First-principles data

As measured, SiO2 (P3221) has a volume of 12.55 Å³/atom (diffraction). Within DFT-LDA, SiO2 in P-3m1 is found to have a volume of 9.0 Å^3/atom.
As measured, MgTe (P63mc) has a volume of 33.00 Å³/atom (diffraction). Within B1WC, wurtzite magnesium telluride is found to have a volume of 33.0 Å^3/atom.
Ba2Sr2ZnCd in Amm2 was studied in AM05 (remark: doubtful: it includes the strain energy of another functional's geometry), where its ΔE<sub>f</sub> equals -0.14 eV per atom.
Within HSEsol, TiV3CN3 in Pm-3m is found to have a volume of 8.5 Å^3/atom.
MgAgSe2O6 in C2/m (+2.4% uniaxial strain along [100]) was studied in HSE12, where its calculated E<sub>g</sub> equals 0.00 eV.
GeSb<sub>2</sub>Se<sub>2</sub>Te<sub>2</sub> in R-3m, no. 166 (biaxially strained by +2% in the (10-10) plane) was studied in r²SCAN+SOC, where its calculated E<sub>g</sub> equals 0.00 eV.
Within PET-MAD-S 1.6 (machine-learned potential), Na<sub>3</sub>Ba<sub>2</sub>CaP<sub>2</sub>Bi in Amm2, no. 38 is found to have a min. optical phonon freq. at Γ (imag. as negative) of 62.03 cm-1.
Within HSE06 hybrid DFT, the V-Au compound VAu in P2<sub>1</sub>/m, no. 11 (remark: without LO-TO splitting) is found to have a highest phonon wavenumber at q = 0 (without LO–TO splitting) of 309 cm-1.
Within MACE-MPA-0 (machine-learned potential), the Ru-Rh-In compound RuRh<sub>2</sub>In in Fm-3m, no. 225 (remark: doubtful: the cell is unstable against strain in DFT) is found to have an elastic constant C<sub>11</sub> of 140.6 GPa, an elastic constant C<sub>12</sub> of 233.2 GPa and an elastic constant C<sub>44</sub> of 99.71 GPa.
Within PET-OMat-S (machine-learned potential), Ta<sub>2</sub>Si<sub>3</sub>C<sub>4</sub>Ge in I-4m2, no. 119 (biaxially strained by -4.5% in the (110) plane) is found to have a strain energy E<sub>s</sub> of 29.46 meV/atom and an avg. in-plane stress (+ = tension) of -7.744 GPa.
barium indium oxide (BaInO<sub>3</sub>) in Pm-3m, no. 221 was studied in DFT (PBEsol), where its calculated E<sub>g</sub> equals 0.00 eV.
In the lab, Ta2Al3 (phase not stated) shows a formation enthalpy of -94.6 kJ/mol (298 K, Knudsen effusion mass spectrometry). Within HSE06 hybrid DFT, Ta2Al3 in Fdd2 (remark: doubtful: it includes the strain energy of another functional's geometry) is found to have a ΔE<sub>f</sub> of -0.27 eV per atom.
Within HSEsol, the Ti-Fe-Zn compound Ti<sub>3</sub>Fe<sub>2</sub>Zn in P4/mmm, no. 123 (under 5 GPa) is found to have a volume of 12.8 Å^3/atom.
the Mo-Rh-Al compound MoRhAl in I4mm, no. 107 was studied in r2SCAN meta-GGA, where its bulk resistivity at room temperature equals 33.0 micro-ohm cm.
Within DFT (PBEsol), ordered Hf<sub>0.25</sub>Zr<sub>0.75</sub>N in Pmmm, no. 47 is found to have a bulk resistivity at room temperature of 12.4 micro-ohm cm.
Within HSE06 hybrid DFT, Nb2RuCu in Cmmm (remark: without LO-TO splitting) is found to have a highest phonon wavenumber at q = 0 (without LO–TO splitting) of 248 cm-1.
the Sc-Hf-Ru-Cu compound ScHfRuCu in F-43m, no. 216 was studied in DFT (PBEsol), where its min. optical phonon freq. at Γ (imag. as negative) equals 127.9 cm-1, its λ<sub>e</sub>-ph equals 0.316 and its electron mean free path (EMFP) at room temperature equals 7.101 nm.
Experiment gives MgC2 (tetragonal, P42/mnm) a density of 2.07 g/cm³. Within DFT (PBEsol), magnesium acetylide (MgC<sub>2</sub>) in C2/m, no. 12 is found to have a ρ of 2.254 g/cm³, a mean nearest-neighbour (NN) spacing of 1.575 Å, an a-axis lattice constant of 6.538 Å, a unit-cell edge length b of 3.404 Å, a lattice constant c of 6.640 Å and a conventional unit cell angle β of 105.5 deg.
Within r2SCAN meta-GGA, NbCoPdSi2 in I-4m2 is found to have a volume of 14.0 Å^3/atom.
Within PET-MAD-S 1.6 (machine-learned potential), ordered Ba<sub>0.5</sub>Sr<sub>0.5</sub>Te in R3m, no. 160 is found to have a Hill shear modulus of 17.39 GPa, a VRH-averaged elastic modulus E of 44.27 GPa, an energy difference ΔE with respect to the P4/mmm phase of 42.40 meV/atom, a ν (Hill average) of 0.272, a longitudinal sound velocity v<sub>l</sub> (polycrystalline) of 3.367 km s⁻¹ and a transverse wave speed c<sub>T</sub> in a polycrystalline solid of 1.883 km s⁻¹.
Ga<sub>4</sub>AlN<sub>4</sub>As in I-4m2, no. 119 (under 5 GPa) was studied in HSE06 hybrid DFT, where its calculated E<sub>g</sub> equals 0.00 eV.
scandium aluminum gallium nitride (Sc<sub>4</sub>AlGaN<sub>2</sub>) in P-6m2, no. 187 was studied in DFT (PBEsol) (remark: doubtful), where its c-axis resistivity due to electron-phonon scattering at room temperature equals 174.2 micro-ohm cm.
rubidium dibromoiodide (RbIBr<sub>2</sub>) in R-3m, no. 166 (using the CsIBr<sub>2</sub> cell parameters) was studied in WC+SOC, where its calculated minimum direct band gap equals 1.869 eV.
CdAl2SeTe3 in P1 (-1.5% uniaxial strain along [010]) was studied in DFT-LDA, where its calculated E<sub>g</sub> equals 1.54 eV.